Simulation summary

| compound | symmetry | case | theory | result | observed |
|---|---|---|---|---|---|
| tetragonal palladium tin silicide Pd₅SnSi | P4/mmm | - | r2SCAN | density 10.27 g/cm³; energy above competing phases -21 meV/atom; cohesive energy 4.66 eV/atom; states at Fermi level 0.15 per eV per atom | - |
| TaW | Imma | - | r2SCAN | shear modulus 92 GPa; Young's modulus 245 GPa | - |
| MgGaGeAs3 | Cc | - | r²SCAN+rVV10 | bulk modulus 64 GPa | - |
| half-Heusler CoZrSb | F4̄3m | - | r2SCAN | bulk modulus 146 GPa | bulk modulus 135 GPa |
| orthorhombic titanium tantalum boride TiTaB₂ | Pmmm | (111) surface | r2SCAN | surface energy 3.11 J/m2 | - |
| rhombohedral titanium niobium oxide TiNb₃O₆ | R3̄ | - | HSE06 | electronic permittivity 7.38; lowest optical vibration at Γ 146 cm⁻¹; highest vibration at Γ, with the longitudinal shift 790 cm⁻¹ | - |
| tetragonal PrNaSeS | P4/mmm | - | r²SCAN+rVV10 | density 4.47 g/cm³ | - |
| triclinic copper indium selenide CuIn₃Se₅ | P1 | - | Boltzmann equation in r²SCAN+rVV10 | share of the lattice thermal conductivity that is tunnelling between modes at 300 K by the Boltzmann equation in r2SCAN 3.00 %; ratio of the best direction's lattice thermal conductivity to the worst's at 300 K by the Boltzmann equation in r2SCAN 1.20; lattice thermal conductivity in its worst direction at 300 K by the Boltzmann equation in r2SCAN 3.00 W/(m K); mean width of the phonons, as a share of their frequency, at 300 K by the Boltzmann equation in r2SCAN 1.90 %; mean lattice thermal conductivity in r2SCAN with dispersion forces at 300 K 3.26 W/(m K) | - |
| rhombohedral Pb₆TeO₁₂ | R3 | (0001) surface | r2SCAN | surface energy 0.53 J/m2 | - |
| thortveitite-type Mg₂As₂O₇ | - | - | a calculation of effective masses (r²SCAN on HSE06's structure, without spin-orbit coupling) | distance from the electrons' edge to the other spin's 0.00 eV; electrons' distance to the next band at their edge 3.61 eV; holes' least distance to the next band, among the states near their edge 0.10 eV; hole mass in the lightest direction 1.18 mₑ; hole mass in the heaviest direction 4.58 mₑ; distance from the holes' edge to the other spin's 0.00 eV | - |
| Mg3CdS4 | Pm-3m | wavelength: 193 | HSE06 with independent particles, at long wavelengths | long-wave refractive index by independent particles on HSE06's bands 2.33; long-wave birefringence by independent particles on HSE06's bands 0.000 | - |
| Ag2Te17 | C2 | - | r²SCAN+rVV10 | shear modulus 15 GPa; Young's modulus 38 GPa | - |